crystal  symmetry  system  functional  remark  cell volume per atom [Å3/atom]  observed
SnIn  P4/mmm  +1% uniaxial strain along [100]  HSE06 hybrid DFT  doubtful: the k-mesh, or the interpolation on it, may be too coarse  27.3  -
Zr2VTa  R-3m  -  HSE06 hybrid DFT  not the ground state; doubtful: the cells may be in different spin or electronic states, so their differences needn't come from the stated change  20.5  -
MoTaTi2Si4  Pmm2  -  r2SCAN meta-GGA  -  15.0  -
AlInScN3  P3m1  at 8 GPa  r2SCAN meta-GGA  -  10.4  -
gallium arsenate  C2221  -  DFT (PBEsol)  -  15.0  GaAsO4 (P3121): volume = 13.63 Å³/atom (293 K, diffraction)
tungsten trisulfide  P4/ncc  -  rVV10  -  24.9  -
InAl2P3  P6322  -2.4% biaxial strain in the (10-10) plane  PET-OMAD-S (machine-learned potential)  -  17.2  -
Rb5Cs3S4  Pm  -  optB88-vdW  -  37.8  -